{"compound": "NbRu4Y3", "space_group": "P4/mmm", "method": "LAK", "E_form [eV atom⁻¹]": -0.41}
{"compound": "InPt2Y2", "space_group": "Immm", "method": "HSE06", "E_form [eV atom⁻¹]": -1.20}
{"compound": "In3S3Sb", "space_group": "Cm", "method": "optB86b-vdW", "remark": "doubtful: it includes the strain energy of another functional's geometry", "E_form [eV atom⁻¹]": -0.40}
{"compound": "Ag2BeSiTe4", "space_group": "I-4", "method": "LDA", "remark": "doubtful: it includes the strain energy of another functional's geometry", "E_form [eV atom⁻¹]": -0.09}
{"compound": "AlS3Si", "space_group": "C2/m", "method": "r2SCAN+D3(BJ)", "E_form [eV atom⁻¹]": -0.87}
{"compound": "In6NbSbTe4", "space_group": "C2/m", "method": "GGA-PBEsol", "E_form [eV atom⁻¹]": 0.02}
{"compound": "zinc silicate", "space_group": "Cmc21", "method": "HSE06", "E_form [eV atom⁻¹]": -1.91, "observed": "Zn2SiO4 (R-3): formation enthalpy -1643 kJ/mol (298 K, Kubaschewski's thermochemical tables)"}
{"compound": "O4ScY", "space_group": "Cm", "method": "BLYP", "E_form [eV atom⁻¹]": -3.07}
{"compound": "Al2O7Zr2", "space_group": "Fd-3m", "method": "r²SCAN", "E_form [eV atom⁻¹]": -2.75}
{"compound": "KNaF2", "space_group": "R-3m", "method": "r²SCAN", "E_form [eV atom⁻¹]": -2.61}
{"compound": "Rh10SnPb", "space_group": "C2/m", "method": "mBEEF", "E_form [eV atom⁻¹]": -0.06}
{"compound": "F2InTl", "space_group": "Imma", "method": "r2SCAN+rVV10", "E_form [eV atom⁻¹]": -1.86}
{"compound": "Na2AlI3", "space_group": "Immm", "method": "WC", "E_form [eV atom⁻¹]": -0.97}
{"compound": "NiTi3", "space_group": "Pm-3n", "method": "LDA", "E_form [eV atom⁻¹]": -0.24}
{"compound": "SSe2TeZn4", "space_group": "Pm", "method": "rVV10", "E_form [eV atom⁻¹]": -0.47}
{"compound": "Rh3Y2Zr", "space_group": "P-3m1", "method": "PET-OMat-S (machine-learned potential)", "E_form [eV atom⁻¹]": -0.80}